First-principles data

Measurements on Mg3Rh (P63cm) find a volume of 18.62 Å³/atom (diffraction). We ran r2SCAN meta-GGA on Mg<sub>3</sub>Rh (space group P6<sub>3</sub>/mmc) and found that its volume is 17.4 Å³ per atom.